Computed values

Li₂ZrWO₆ [R3, #146] by vdW-DF-cx → ΔEf -2.8 eV atom⁻¹
B2 ZrRu [Pm3̄m, #221] by RPBE → ΔEf -0.7 eV atom⁻¹; vs experiment: formation enthalpy = -150 kJ/mol (calorimetry)
Li₂AgSn [Fm3̄m, #225] by PET-MAD-S 1.6 (machine-learned potential) → ΔEf -0.3 eV atom⁻¹
TaC [P6₃/mmc, #194], initially NiAs-type by DFT-r2SCAN → ΔEf -0.4 eV atom⁻¹; vs experiment: TaC (phase not stated): formation enthalpy = -144.1 kJ/mol (single crystal, 298.15 K, extrapolated to x = 1 from TaC_x data, oxygen bomb calorimetry)
ZrSiC2 [P63mc] by MACE-MPA-0 (machine-learned potential) → ΔEf 0.0 eV atom⁻¹
RbSr₂AsBr₂ [P6̄m2, #187] by PET-OMat-S (machine-learned potential) → ΔEf -1.6 eV atom⁻¹
InAg2BiSb2 [R3m] by PET-OMat-S (machine-learned potential) → ΔEf 0.1 eV atom⁻¹
In5AlN6 [R3] by DFT-PBE → ΔEf -0.1 eV atom⁻¹
Pb₂Sn₂Se₃S [I4/mmm, #139] by DFT-r2SCAN → ΔEf -0.5 eV atom⁻¹
Ca₂AlTaO₆ [P4/mmm, #123] by DFT-PBEsol → ΔEf -3.1 eV atom⁻¹
W₂TaSi₃ [Cm, #8] by DFT-PBEsol → ΔEf -0.3 eV atom⁻¹
B2 AuZn [Pm-3m] by DFT-r2SCAN → ΔEf -0.2 eV atom⁻¹; vs experiment: formation enthalpy = -46.1 kJ/mol (298 K)
W₂SSe₃ [P3m1, #156] by rev-vdW-DF2 → ΔEf -0.6 eV atom⁻¹
SnAlAsSe [P4/mmm] by DFT-PBE → ΔEf -0.2 eV atom⁻¹
Cr2SbBr2I [Pmm2] by PET-OMat-S (machine-learned potential) (remark: doubtful: it includes the strain energy of another functional's geometry) → ΔEf -0.4 eV atom⁻¹
In2GaSb3 [I-4m2] by PBEsol+D3 → ΔEf -0.1 eV atom⁻¹
Cd₂SO [P4/mmm, #123] by DFT-r2SCAN (remark: doubtful: it includes the strain energy of another functional's geometry) → ΔEf -0.8 eV atom⁻¹
RhPtAl2 [P4/mmm] by PET-OMat-S (machine-learned potential) → ΔEf -1.0 eV atom⁻¹
LaYTa₂O₈ [C2, #5] by SevenNet-l3i5 (machine-learned potential) → ΔEf -3.2 eV atom⁻¹
ZrTiSi₂ [Pmmm, #47] by DFT-r2SCAN → ΔEf -0.5 eV atom⁻¹
CaCdZnTe3 [P3m1] by DFT-PBE → ΔEf -0.7 eV atom⁻¹
SbTaBr₈ [P2/m, #10] by DFT (LDA) (remark: doubtful: it includes the strain energy of another functional's geometry) → ΔEf -1.0 eV atom⁻¹
InGa₂PSb₂ [P3m1, #156] by PBE+D3(BJ) (remark: doubtful: it includes the strain energy of another functional's geometry) → ΔEf -0.1 eV atom⁻¹
GaAl₂P₃ [Cc, #9] by DFT-r2SCAN (remark: doubtful: it includes the strain energy of another functional's geometry) → ΔEf -0.7 eV atom⁻¹
K2CdF2Cl2 [P4/mmm] by DFT (LDA) → ΔEf -2.4 eV atom⁻¹
TiCu [R3̄m, #166] by DFT-PBE (remark: doubtful: it includes the strain energy of another functional's geometry) → ΔEf 0.1 eV atom⁻¹; vs experiment: TiCu (P4/nmm): formation enthalpy = -19.2 kJ/mol (powder, high-temperature calorimetry)
Heusler CuRh₂Sn [Fm3̄m, #225] by rSCAN → ΔEf -0.4 eV atom⁻¹
Ga₃P₂As [P3m1, #156] by DFT (LDA) → ΔEf -0.4 eV atom⁻¹
Ga₃AlP₃Sb [Amm2, #38] by DFT-PBEsol (remark: doubtful: it includes the strain energy of another functional's geometry) → ΔEf -0.3 eV atom⁻¹
Li₂CO₃ [C2/m, #12] by PBE+D3 → ΔEf -1.9 eV atom⁻¹; vs experiment: Li2CO3 (C2/c): formation enthalpy = -1200 kJ/mol, or -2.1 eV/atom (thermochemical compilation)
Ga₂In₂AsSb₃ [Pm, #6] by r2SCAN+rVV10 (remark: doubtful: it includes the strain energy of another functional's geometry) → ΔEf -0.2 eV atom⁻¹
HfSi7C8 [Pm] by DFT-r2SCAN → ΔEf -0.3 eV atom⁻¹